[SevenNet-l3i5 (machine-learned potential)] ZrW₃C₄ (zirconium tungsten carbide) [#166]: c44 = 78.58 GPa, isotropic Poisson ratio (VRH) = 0.406, polycrystalline longitudinal elastic wave velocity vl = 5.464 km/s, polycrystalline transverse sound velocity = 2.173 km/s, Debye temperature from elastic constants = 328.9 K
[PET-OMat-S (machine-learned potential)] Hf₂Cr₃N₅ (hafnium chromium nitride) [#139] (remark: not the ground state): c44 = 77.77 GPa, isotropic Poisson ratio (VRH) = 0.257, polycrystalline longitudinal elastic wave velocity vl = 6.147 km/s, polycrystalline transverse sound velocity = 3.517 km/s, Debye temperature from elastic constants = 535.0 K
[DFT-LDA] WP [I41md], on the lattice of TaP (remark: doubtful: differences from other cells or methods may come from unequal k-meshes, smearings or other settings): c44 = 102.3 GPa, isotropic Poisson ratio (VRH) = 0.266, polycrystalline longitudinal elastic wave velocity vl = 5.297 km/s, polycrystalline transverse sound velocity = 2.990 km/s, Debye temperature from elastic constants = 399.0 K [experiment: unstrained WP (Pnma): Debye temperature 472 K (single crystal, calorimetric, low-temperature specific heat)]
[r2SCAN meta-GGA] Ta [Im-3m], at 2 GPa: c44 = 83.09 GPa, isotropic Poisson ratio (VRH) = 0.345, polycrystalline longitudinal elastic wave velocity vl = 4.302 km/s, polycrystalline transverse sound velocity = 2.095 km/s, Debye temperature from elastic constants = 267.5 K [experiment: Ta (Im-3m) at ambient pressure: longitudinal speed of sound 4.1 km/s (polycrystal, 293 K), transverse speed of sound 2036 m/s (293 K); Ta (bcc, Im-3m) at ambient pressure: C44 82.5 GPa (298 K), Poisson's ratio 0.34 (298 K), Debye temperature 240 K]